Simulation summary

Within HSE06, Cs2BaCdSb2 in Pmc2_1, #26 is found to have a theoretical Eg (direct) of 0.85 eV.
Experiment gives BeF2 (P6222) a volume of 12.43 Å³/atom (diffraction). Within PBE, beta-tridymite-type beryllium fluoride is found to have a V/N of 15.6 Å3/atom.
Within r2SCAN+rVV10, RbTlBi2S4 in R-3m, #166 is found to have a magnetic moment per atom of 0.00 μ_B/atom.
Within HSE06, BaCaTiO4 in Cmcm, #63 is found to have a theoretical E_gap of 5.37 eV.
Within r2SCAN, Ba2CaAl3Si3 in R32, #155 is found to have a V/N of 26.3 Å3/atom.
CrSBr in F-43m was studied in r2SCAN+rVV10, where its V/N equals 22.0 Å3/atom.
Within DD-r2SCANH with spin-orbit coupling, LiAlPoTe in I2_12_12_1, #24 is found to have an offset of the lowest direct gap above the band gap computed with DD-r²SCANH of 0.00 eV.
cesium nickel fluoride in Pm-3m, #221 was studied in r2SCAN+U, where its theoretical E_gap equals 4.60 eV.
As measured, Li2SO4 (monoclinic, P21/c) has a formation enthalpy of -1436 kJ/mol. lithium sulfate in I-42d, #122 was studied in PBE, where its ΔEf equals -1.87 eV atom⁻¹.
Within r2SCAN+U, Rb2NaCeF6 in Fm-3m, #225 is found to have a crystallographic density Dx of 4.02 g/cc and an energy relative to competing phases of 42 meV/atom.
As measured, RbAuCl4 (C2/c) has a formation enthalpy of -614 kJ/mol (isoperibol solution calorimetry). rubidium tetrachloroaurate in I4/mcm, #140 was studied in r2SCAN+rVV10, where its ΔEf equals -1.14 eV atom⁻¹.
CsMo2O2(PO4)(P2O7) in P21 was studied in r2SCAN+U (remark: the magnetic order is undecided), where its magnetic moment per atom equals 0.05 μ_B/atom.
Within r2SCAN, Th2MnAl4 in Cmcm, #63 is found to have a magnetic moment per atom of 0.00 μ_B/atom.
Ba4Co3O9 in Imm2, #44 was studied in r2SCAN+U, where its ΔEf equals -2.11 eV atom⁻¹.
Mn3AsS2 in Immm, #71 was studied in r2SCAN, where its crystallographic density Dx equals 4.80 g/cc, its cohesion energy equals 3.86 eV atom⁻¹ and its DOS(EF) equals 0.207 per eV per atom.
Ti2ZnN MAX phase was studied in PBE, where its V/N equals 13.2 Å3/atom.